First-principles data

[r²SCAN] Ag₁₀Te₄SeS (C2, No. 5): density ρ = 6.839 g/cm^3, mean NN distance = 2.628 Å, cell length a = 4.610 Å, cell parameter along the b axis = 13.71 Å, cell parameter along the c axis = 13.06 Å, conventional-cell β = 90.01 °
[r²SCAN] ScGaIn2N4 (Pm): density ρ = 5.867 g/cm^3, mean NN distance = 2.039 Å, cell length a = 5.523 Å, cell parameter along the b axis = 3.440 Å, cell parameter along the c axis = 5.964 Å, conventional-cell β = 90.36 °
[r²SCAN] Bi₃Ni₂CoLa₉ (P3̄m1, No. 164): density ρ = 7.252 g/cm^3, mean NN distance = 2.903 Å, cell length a = 7.620 Å, cell parameter along the c axis = 9.349 Å, mean bond length at the Co site for 6-fold coordination = 2.660 Å, mean bond length at the Ni site for 6-fold coordination = 2.714 Å
[r²SCAN] Cd₃Se₂S (F222, No. 22): density ρ = 5.265 g/cm^3, mean NN distance = 2.607 Å, mean bond length at the S site for 4-fold coordination = 2.565 Å
[r²SCAN] NaK₂Cs₃As₂ (C2/m, No. 12): density ρ = 2.871 g/cm^3, mean NN distance = 3.269 Å, cell length a = 11.34 Å, cell parameter along the b axis = 7.358 Å, cell parameter along the c axis = 9.817 Å, conventional-cell β = 113.4 °
[HSE06] CsH2AsO4 (Fdd2): density ρ = 3.482 g/cm^3, mean NN distance = 1.488 Å, cell length a = 11.28 Å, cell parameter along the b axis = 11.66 Å, cell parameter along the c axis = 7.944 Å, mean bond length at the As site for 4-fold coordination = 1.700 Å [lab value: a = 11.103, b = 11.516, c = 7.87 Å (diffraction, on the paper's own axes); CsH2AsO4 (I-42d): density 3.53 g/cm³ (single crystal)]
[r²SCAN] Ag2Ga2SSe3 (C2): density ρ = 5.426 g/cm^3, mean NN distance = 2.400 Å, cell length a = 12.29 Å, cell parameter along the b axis = 6.006 Å, cell parameter along the c axis = 5.881 Å, conventional-cell β = 118.4 °
[r²SCAN] NbRb₂I₆ (Fm3̄m, No. 225): density ρ = 4.478 g/cm^3, mean NN distance = 3.084 Å, cell length a = 11.50 Å, mean bond length at the Rb site for 12-fold coordination = 4.066 Å
[PBEsol] Bi₄Ga₃AlS₈ (P1̄, No. 2): density ρ = 6.251 g/cm^3, mean NN distance = 2.498 Å, cell length a = 7.022 Å, cell parameter along the b axis = 7.068 Å, cell parameter along the c axis = 8.423 Å, mean bond length at the Al site for 6-fold coordination = 2.410 Å
[PBEsol] Ti₂Ag₃LiCs₄Te₈ (C2, No. 5): density ρ = 5.258 g/cm^3, mean NN distance = 2.916 Å, cell length a = 12.86 Å, cell parameter along the b axis = 13.06 Å, cell parameter along the c axis = 8.107 Å, conventional-cell β = 113.4 °
[r²SCAN] Ni₂Co₂Ir₄Al₅Sc₃ (Pm, No. 6): density ρ = 9.444 g/cm^3, mean NN distance = 2.580 Å, cell length a = 7.438 Å, cell parameter along the b axis = 4.293 Å, cell parameter along the c axis = 7.447 Å, conventional-cell β = 109.6 °
[HSE06] Bi₄Ir₄Te₃S (R3, No. 146): density ρ = 12.54 g/cm^3, mean NN distance = 2.629 Å, cell length a = 9.066 Å, cell parameter along the c axis = 11.27 Å, mean bond length at the Te site for 4-fold coordination = 2.694 Å, mean bond length at the S site for 4-fold coordination = 2.597 Å
[HSE06] Zn3V2O8 (R-3m): density ρ = 4.883 g/cm^3, mean NN distance = 1.784 Å, cell length a = 6.017 Å, cell parameter along the c axis = 13.86 Å, mean bond length at the Zn site for 6-fold coordination = 2.119 Å [lab value: Zn3V2O8 (Cmce): density 5000 kg/m³, or 5 g/cm³]
[r²SCAN] IrRuPtNiSi4 (Ima2): density ρ = 10.42 g/cm^3, mean NN distance = 2.391 Å, cell length a = 7.035 Å, cell parameter along the b axis = 5.935 Å, cell parameter along the c axis = 10.07 Å, mean bond length at the Ir site for 6-fold coordination = 2.474 Å
[HSE06] Ga2Te3 (Cc): density ρ = 5.444 g/cm^3, mean NN distance = 2.601 Å, cell length a = 7.274 Å, cell parameter along the b axis = 12.78 Å, cell parameter along the c axis = 7.242 Å, conventional-cell β = 108.8 ° [lab value: Ga2Te3 (sphalerite, F-43m): density 5.75 g/cm³]
[PBEsol] Co₈Mn₄Si₃Ge (Pm3̄m, No. 221): density ρ = 8.092 g/cm^3, mean NN distance = 2.404 Å, cell length a = 5.583 Å, mean bond length at the Si site for 8-fold coordination = 2.409 Å, mean bond length at the Ge site for 8-fold coordination = 2.445 Å
[r²SCAN] ordered Zn₀.₂₅Cd₀.₇₅Te (P4̄3m, No. 215): density ρ = 5.662 g/cm^3, mean NN distance = 2.732 Å, cell length a = 6.446 Å, mean bond length at the Cd site for 4-fold coordination = 2.833 Å
[r²SCAN] Hg₂MgCdS₃Se (Pm, No. 6): density ρ = 5.717 g/cm^3, mean NN distance = 2.524 Å, cell length a = 7.208 Å, cell parameter along the b axis = 4.192 Å, cell parameter along the c axis = 7.271 Å, conventional-cell β = 109.5 °
[r²SCAN] Hg₆CdZnTe₈ (Pm, No. 6): density ρ = 7.204 g/cm^3, mean NN distance = 2.784 Å, cell length a = 7.560 Å, cell parameter along the b axis = 9.201 Å, cell parameter along the c axis = 7.960 Å, conventional-cell β = 90.01 °
[HSE06] B₈As₃P₅ (Cm, No. 8): density ρ = 3.946 g/cm^3, mean NN distance = 1.970 Å, cell length a = 11.24 Å, cell parameter along the b axis = 6.488 Å, cell parameter along the c axis = 5.377 Å, conventional-cell β = 90.00 °
[PBEsol] Co₈Ir₄AlTaTi₂ (Fmm2, No. 42): density ρ = 13.16 g/cm^3, mean NN distance = 2.518 Å, cell length a = 7.290 Å, cell parameter along the b axis = 7.368 Å, cell parameter along the c axis = 14.51 Å, mean bond length at the Ta site for 12-fold coordination = 2.571 Å
[PBEsol] Cu₂V (Cmcm, No. 63): density ρ = 8.184 g/cm^3, mean NN distance = 2.511 Å, cell length a = 7.606 Å, cell parameter along the b axis = 4.534 Å, cell parameter along the c axis = 4.190 Å, mean bond length at the Cu site for 10-fold coordination = 2.564 Å
[r²SCAN] GaAl₃P₂Sb₂ (Pm, No. 6): density ρ = 3.853 g/cm^3, mean NN distance = 2.444 Å, cell length a = 6.726 Å, cell parameter along the b axis = 4.097 Å, cell parameter along the c axis = 7.133 Å, conventional-cell β = 90.09 °
[r²SCAN] Ir₂Ba₂S₃O (Pm, No. 6): density ρ = 6.848 g/cm^3, mean NN distance = 2.365 Å, cell length a = 6.113 Å, cell parameter along the b axis = 5.452 Å, cell parameter along the c axis = 6.272 Å, conventional-cell β = 116.5 °